Simulation summary

At the DFT (PBEsol) level, MgHg2S2Se (#156) (remark: doubtful) shows an arithmetic mean of the Voigt and Reuss shear moduli of 13.90 GPa, an E_Hill of 38.46 GPa, a c11 of 78.83 GPa, a c12 of 48.39 GPa, a c13 of 39.08 GPa and a c33 of 84.28 GPa.

According to DFT (PBEsol), zincblende aluminum arsenide has an arithmetic mean of the Voigt and Reuss shear moduli of 39.21 GPa, an E_Hill of 99.62 GPa, a total-energy difference E − E_Pa-3 of -122.3 meV/atom, a Poisson's ratio (Voigt–Reuss–Hill average) of 0.270 and a Vickers hardness (empirical model) of 5.921 GPa. Experimentally, AlAs (F-43m) has a shear modulus of 44 GPa, a Young's modulus of 116 GPa, a Poisson's ratio of 0.3 (zincblende) and a Knoop hardness of 490 kgf/mm².

According to PET-OMat-S (machine-learned potential), TaNb3As2P2 (#8) has an arithmetic mean of the Voigt and Reuss shear moduli of 97.45 GPa and an E_Hill of 246.9 GPa.

According to MACE-MPA-0 (machine-learned potential), tellurium (Te) (#221) has an arithmetic mean of the Voigt and Reuss shear moduli of 10.09 GPa, an E_Hill of 28.02 GPa, a c11 of 74.01 GPa, a c12 of 25.84 GPa, a c44 of 5.12 GPa and a Poisson's ratio (Voigt–Reuss–Hill average) of 0.389. Measurements on Te (P3121) find a shear modulus of 16.7 GPa (polycrystal, 298 K) and a Young's modulus of 41 GPa. Measurements on Te (hexagonal, P3121) find a Poisson's ratio of 0.33.

According to DFT (PBEsol), InGa2ScN4 (P-42m) has an arithmetic mean of the Voigt and Reuss shear moduli of 63.10 GPa, an E_Hill of 167.3 GPa, a c11 of 201.5 GPa, a c12 of 135.7 GPa and a c13 of 134.6 GPa.

According to Stillinger-Weber (force field), HgCdSTe (#160) has an arithmetic mean of the Voigt and Reuss shear moduli of 20.70 GPa, an E_Hill of 54.71 GPa, a c11 of 79.91 GPa, a c12 of 38.36 GPa, a c13 of 34.36 GPa and a c33 of 85.63 GPa.

According to SevenNet-l3i5 (machine-learned potential), HfGeSi2O8 (#3) has an arithmetic mean of the Voigt and Reuss shear moduli of 81.01 GPa, an E_Hill of 212.0 GPa, a Poisson's ratio (Voigt–Reuss–Hill average) of 0.308, a speed of sound (longitudinal, polycrystalline) of 7.159 km/s, a shear sound speed (polycrystalline) of 3.769 km/s and a Debye temperature (elastic) of 571.9 K.

At the MACE-MPA-0+D3(BJ) (machine-learned potential) level, Ga3ScO6 (#148) shows an arithmetic mean of the Voigt and Reuss shear moduli of 79.76 GPa, an E_Hill of 210.5 GPa, a highest zone-center phonon frequency of the computed cell of 673.8 cm^-1, an E − E(R3 order, 50% unlike pairs) of 0.774 meV/atom, a Poisson's ratio (Voigt–Reuss–Hill average) of 0.320 and a speed of sound (longitudinal, polycrystalline) of 7.299 km/s.

According to rigid-ion Morse (force field), Ca2SnTiO6 (P4/mmm) has an arithmetic mean of the Voigt and Reuss shear moduli of 99.33 GPa, an E_Hill of 248.6 GPa, a c11 of 301.7 GPa, a c12 of 96.33 GPa, a c13 of 98.91 GPa and a c33 of 308.7 GPa.

At the PET-OMAD-S (machine-learned potential) level, SnSi5 (P2/m) shows an arithmetic mean of the Voigt and Reuss shear moduli of 41.22 GPa, an E_Hill of 104.7 GPa, a Poisson's ratio (Voigt–Reuss–Hill average) of 0.270, a Vickers hardness (empirical model) of 6.224 GPa, a speed of sound (longitudinal, polycrystalline) of 6.338 km/s and a shear sound speed (polycrystalline) of 3.557 km/s.

At the SevenNet-l3i5 (machine-learned potential) level, Mn2FeSi (Fm-3m) (remark: not the ground state) shows an arithmetic mean of the Voigt and Reuss shear moduli of 78.32 GPa, an E_Hill of 209.6 GPa, a c11 of 247.9 GPa, a c12 of 199.3 GPa, a c44 of 162.3 GPa and a Poisson's ratio (Voigt–Reuss–Hill average) of 0.338.

At the SevenNet-l3i5 (machine-learned potential) level, Rh3Co3Al2 (P-6m2) shows an arithmetic mean of the Voigt and Reuss shear moduli of 50.73 GPa, an E_Hill of 139.6 GPa, a c11 of 262.1 GPa, a c12 of 167.7 GPa, a c13 of 135.1 GPa and a c33 of 286.5 GPa.

At the SevenNet-l3i5 (machine-learned potential) level, NbW6MoPt4 (#6) shows an arithmetic mean of the Voigt and Reuss shear moduli of 41.08 GPa and an E_Hill of 117.6 GPa.

At the MACE-MPA-0+D3(BJ) (machine-learned potential) level, sulfur diiodide (SI2) (#136) (at the lattice parameters of SeI2) shows an arithmetic mean of the Voigt and Reuss shear moduli of 5.43 GPa, an E_Hill of 13.50 GPa, a c11 of 8.72 GPa, a c12 of 4.09 GPa, a c13 of 3.51 GPa and a c33 of 61.10 GPa.

At the MACE-MPA-0 (machine-learned potential) level, iron vanadate (FeVO4) (#65) shows an arithmetic mean of the Voigt and Reuss shear moduli of 77.66 GPa and an E_Hill of 201.4 GPa.

According to rigid-ion Morse (force field), Ca2ZrTiO6 (#123) (at the lattice parameters of Sr2ZrTiO6) has an arithmetic mean of the Voigt and Reuss shear moduli of 88.46 GPa, an E_Hill of 221.4 GPa, a c11 of 268.8 GPa, a c12 of 103.6 GPa, a c13 of 71.61 GPa and a c33 of 303.8 GPa.

According to PET-OMAD-S (machine-learned potential), Pb5SnS4Se2 (#12) has an arithmetic mean of the Voigt and Reuss shear moduli of 24.68 GPa, an E_Hill of 63.93 GPa, a Poisson's ratio (Voigt–Reuss–Hill average) of 0.295, a speed of sound (longitudinal, polycrystalline) of 3.342 km/s, a shear sound speed (polycrystalline) of 1.802 km/s and a Debye temperature (elastic) of 201.6 K.

At the SevenNet-0 (machine-learned potential) level, AuGaAl (#216) shows an arithmetic mean of the Voigt and Reuss shear moduli of 9.96 GPa, an E_Hill of 28.75 GPa, a c11 of 90.42 GPa, a c12 of 79.97 GPa and a c44 of 15.33 GPa.

At the DFT (r2SCAN) level, rocksalt tin monosulfide (at the lattice parameters of PbS) shows an arithmetic mean of the Voigt and Reuss shear moduli of 29.30 GPa, an E_Hill of 71.30 GPa, a c11 of 100.2 GPa, a c12 of 12.86 GPa, a c44 of 22.31 GPa and a Poisson's ratio (Voigt–Reuss–Hill average) of 0.217. Experiment gives unstrained SnS (Pnma) a shear modulus of 23.11 GPa (polycrystal, 97% dense, ultrasonic speeds), a Young's modulus of 39.6 GPa (ultrasonic pulse echo) and a Poisson's ratio of 0.251 (polycrystal, 97% dense, ultrasonic longitudinal and transverse speeds).

According to PBEsol+D3, cubic RbCdCl3 (Pm-3m) has an arithmetic mean of the Voigt and Reuss shear moduli of 19.50 GPa, an E_Hill of 50.91 GPa, a c11 of 83.09 GPa, a c12 of 23.82 GPa and a c44 of 14.65 GPa.

At the EAM (force field) level, AgCuAl3 (#160) shows an arithmetic mean of the Voigt and Reuss shear moduli of 33.49 GPa, an E_Hill of 90.49 GPa, a c11 of 156.1 GPa, a c12 of 82.43 GPa, a c13 of 72.84 GPa and a c33 of 144.9 GPa.

At the MACE-MPA-0 (machine-learned potential) level, Ir4Ni4Ge3Si5 (#6) shows an arithmetic mean of the Voigt and Reuss shear moduli of 73.36 GPa and an E_Hill of 192.0 GPa.

At the PET-OMat-S (machine-learned potential) level, LiAlS2 (P3m1) shows an arithmetic mean of the Voigt and Reuss shear moduli of 20.94 GPa, an E_Hill of 53.69 GPa, a c11 of 86.09 GPa, a c12 of 36.63 GPa, a c13 of 18.02 GPa and a c33 of 62.48 GPa.

According to PET-MAD-S 1.6 (machine-learned potential), ZrTa2Mo3C6 (#10) has an arithmetic mean of the Voigt and Reuss shear moduli of 92.17 GPa and an E_Hill of 248.1 GPa.